DFT results

With PBEsol, we obtain for tetragonal Zn2SnTe4 (P-42m) a volume of 30.9 Å³/atom.

Calculations on monoclinic Ta4NiIr7 (C2/m) (-2% biaxial strain in the (001) plane) with PET-OMat-S (machine-learned potential) yield a volume of 14.9 Å³/atom.

With GFN1-xTB (tight binding), we obtain for tetragonal ordered In0.5Ga0.5N (P-4m2) a volume of 14.8 Å³/atom.

With PBEsol, we obtain for tetragonal BeMgSnSiP4 (I-4) a volume of 20.3 Å³/atom.

With PBEsol, we obtain for chalcopyrite AgAlS2 (I-42d) (-2% uniaxial strain along [001]) a volume of 20.6 Å³/atom. Measurements on unstrained AgAlS2 (I-42d) find a volume of 20.80 Å³/atom (diffraction).

Calculations on rhombohedral ordered Si0.5Sn0.5 (R-3m) with TPSS yield a volume of 27.7 Å³/atom.

With PET-MAD-S 1.6 (machine-learned potential), we obtain for trigonal ordered Ba0.5Ca0.5AgAs (P-3m1) (-2% biaxial strain in the (11-20) plane) a volume of 24.2 Å³/atom.

With MS2, we obtain for L12 TiIr3 (Pm-3m) a volume of 14.1 Å³/atom. Experimentally, it has a volume of 14.21 Å³/atom (diffraction).

Calculations on CrB-type niobium monoboride with optB86b-vdW yield a volume of 11.4 Å³/atom. Experimentally, it has a volume of 11.39 Å³/atom (diffraction).

With r2SCAN, we obtain for tetragonal CdInGa4 (I-4m2) a volume of 20.9 Å³/atom.

Calculations on CaTiF6 (Fm-3m) with PBEsol yield a volume of 17.4 Å³/atom. Experiment gives CaTiF6 (R-3m) a volume of 16.99 Å³/atom (diffraction).

With optB88-vdW, we obtain for 3R-niobium disulphide (-0.5% biaxial strain in the (0001) plane) a volume of 19.7 Å³/atom.

With r²SCAN+rVV10, we obtain for α-tin(II) selenide (Pnma) (-1.6% uniaxial strain along [100]) a volume of 27.1 Å³/atom. As measured, unstrained SnSe (Fm-3m) has a volume of 27.27 Å³/atom (diffraction).

With PBEsol, we obtain for hexagonal Y2Ni2Te (P-6m2) (+2% biaxial strain in the (0001) plane) a volume of 21.9 Å³/atom.

Calculations on trigonal InGaTe (P3m1) (+2% uniaxial strain along [0001]) with PBEsol yield a volume of 26.3 Å³/atom.

Calculations on monoclinic K4HClBr2 (P2/m) with PET-MAD-S 1.6 (machine-learned potential) yield a volume of 31.9 Å³/atom.